Calculated properties

When a (001)-oriented surface of B20 MnSi (d_slab = 4.5 Å) is calculated with WC, the near-Fermi-level density of states (DOS, window half-width ≈ 0.2 eV) is 0.627 states/eV per atom, the electron spin polarization in an energy window around E_F is -23.70 % and the largest atomic spin magnetic moment is 2.977 μ_B. We ran DFT (PBE) on a (0001)-oriented surface of rhombohedral In₂O₃ (d_slab = 14.5 Å) and found that its CBM depth below vacuum is 5.0 eV. When In2O3 (Ia-3) is measured, the electron affinity is 4.3 eV. When the point defect Bi_{Ti} in osbornite (TiN) (1 in every 16 substituted) is calculated with revPBE, the near-Fermi-level density of states (DOS, window half-width ≈ 0.4 eV) is 0.383 states/eV per atom. We ran PET-OMAD-S (machine-learned potential) on In2Ga2N3As (Cm) and found that its polycrystalline shear modulus in the Voigt-Reuss-Hill approximation is 39.17 GPa, its polycrystalline Young's modulus (Hill) is 104.3 GPa, its highest zone-center phonon frequency of the computed cell is 508.3 cm-1, its ΔH_mix relative to In₄N₃As (Cm) and Ga₄N₃As (Cm) is 87.16 meV per atom, its ν_H is 0.331 and its empirically estimated Vickers hardness is 5.915 GPa. When WTiN (P3m1) is calculated with DFT (PBE) (remark: without LO-TO splitting), the highest Γ-point phonon frequency is 587 cm-1. We ran LAK on a (110)-oriented surface of cubic BAs (d_slab = 15.2 Å) and found that its ionization energy is 5.4 eV. When Cu₂Ni (Immm) is calculated with r2SCAN meta-GGA, the unit-cell parameter a is 2.497 Å, the lattice constant b is 3.534 Å, the cell parameter along the c axis is 7.499 Å, the density is 9.323 g cm⁻³, the ⟨d_NN⟩ is 2.486 Å and the shortest interatomic distance is 2.482 Å. When a (100)-oriented surface of rutile (TiO₂) (d_slab = 9.3 Å) is calculated with optB86b-vdW, the CBM depth below vacuum is 5.5 eV. As measured, TiO2 (rutile, P42/mnm) has an electron affinity of 3.9 eV (approximate). We ran r2SCAN meta-GGA on InLuO₃ (R-3) and found that its calculated VBM–CBM gap is 3.3 eV. We ran DFT-LDA on MoWN₂ (P3m1) and found that its near-Fermi-level density of states (DOS, window half-width ≈ 0.4 eV) is 0.398 states/eV per atom. We ran DFT (PBEsol) on the point defect Si_{Sb} (next to 3 Ge and 1 Hg) in HgGeSb₂ (R3m) (7.14% Si substitution) and found that its unit-cell parameter a is 4.406 Å, its cell parameter along the c axis is 21.96 Å, its avg. dopant–NN distance (4 neighbors) is 2.492 Å and its relative change in volume per atom is -2.774 %. We ran SCAN on SnTiGe₄Si₂O₁₆ (Pmm2) (remark: doubtful: it includes the strain energy of another functional's geometry) and found that its heat of formation is -2.3 eV per atom. When the neutral point defect Sᵢ in Hg₂SSe (P3m1) (36 atoms per supercell) is calculated with PBE+D3, the calculated HOMO-LUMO energy gap ΔE_HL is 0.015 eV. When a (001)-oriented surface of Ti₃CN₂ (I4/mmm) (d_slab = 12.7 Å) is calculated with r²SCAN+rVV10, the E_vac − E_F is 3.0 eV. We ran r2SCAN meta-GGA on a (11-20)-oriented surface of Ge₄Si₃C (R3m) (d_slab = 5.6 Å) and found that its ⟨d_NN⟩ is 2.213 Å, its geometric slab thickness excluding atomic radii is 4.811 Å and its shortest interatomic distance is 1.581 Å. When the neutral point defect Vac_{Mg} in MgSc₂O₄ (Fd-3m) (28 atoms per supercell) is calculated with DFT (PBE), the total spin moment m_s of the cell is 2 μ_B and the largest atomic spin magnetic moment is 0.235 μ_B. We ran HSE06 hybrid DFT on CuAgS (Cmcm) and found that its calculated VBM–CBM gap is 1.1 eV. In the lab, CuAgS (room-temperature orthorhombic (beta), Cmc21) shows a band gap of 1.25 eV (powder, 300 K, diffuse reflectance). When a sheet of MoSeTe (P-3m1) (3 layers) is calculated with HSE06@PBE (remark: doubtful), the CBM depth below vacuum is 4.1 eV. We ran DFT-LDA on a sheet of PbBrI (R3m) (3 layers) (remark: doubtful) and found that its CBM depth below vacuum is 4.5 eV. When a (100)-oriented surface of t-ZrO₂ (d_slab = 9.0 Å) is calculated with DFT (PBEsol), the γ_surf is 1.5 J m-2. Experiment gives ZrO2 (tetragonal, P42/nmc) a mean surface energy of 0.9 J/m² (powder, nanostructure, surface enthalpy, nanocrystalline, area from XRD crystallite size, oxide melt solution calorimetry). We ran r²SCAN+D3(BJ) on a sheet of H2CdO2 (P-3m1) (1 layer) and found that its z_max − z_min of the atomic positions is 4.148 Å and its unit-cell parameter a is 3.509 Å. When a (100)-oriented surface of AlGa₂NAs₂ (I-4m2) (d_slab = 5.7 Å) is calculated with DFT (PBE), the γ_surf is 0.7 J m-2. When a (010)-oriented surface of AlGaIn₂P₄ (Cm) (d_slab = 10.0 Å) is calculated with BLYP, the ionization energy is 5.1 eV. When a (11-20)-oriented surface of 2H-GaAs (d_slab = 4.1 Å) is calculated with PBE+D3(BJ), the CBM depth below vacuum is 3.7 eV. As measured, GaAs (F-43m) has an electron affinity of 4.07 eV (p-type). We ran DFT (PBEsol) on RbCsTeBr₆ (F-43m) and found that its m_e* is 0.47 mₑ. When the point defect N_{O} (site 4 of 6) in SbTiNbO₆ (P-1) (8.33% N substitution) is calculated with r2SCAN meta-GGA, the total spin moment m_s of the cell is 1 μ_B. When the point defect Sc_{Hf} (site 1 of 2) in ZrHf₂SSe₅ (P3m1) (1 in every 14 substituted) is calculated with BLYP, the calculated HOMO-LUMO energy gap ΔE_HL is 0.000 eV. We ran PET-OMat-S+D3(BJ) (machine-learned potential) on Sn substituting for In (next to 1 In and 3 Se) in In2TeSe (P63mc) (1 in 16) and found that its substitution energy is 0.7 eV. We ran DFT (PBEsol) on Cd3Zn5S8 (P3m1) and found that its unit-cell parameter a is 3.896 Å and its cell parameter along the c axis is 25.83 Å. We ran DFT (PBEsol) on CdNa₂Cl₄ (Pbam) and found that its average volume per atom is 23 Å^3/atom. We ran DFT-LDA on the point defect Zn_{Fe} in bcc Fe (Im-3m) (1 in every 32 substituted) and found that its near-Fermi-level density of states (DOS, window half-width ≈ 0.4 eV) is 1.022 states/eV per atom, its electron spin polarization in an energy window around E_F is 24.09 %, its total spin moment m_s of the cell is 62.82 μ_B and its largest atomic spin magnetic moment is 2.072 μ_B. We ran SevenNet-0+D3(BJ) (machine-learned potential) on Li₈SiGeO₈ (Amm2) and found that its heat of formation is -2.3 eV per atom.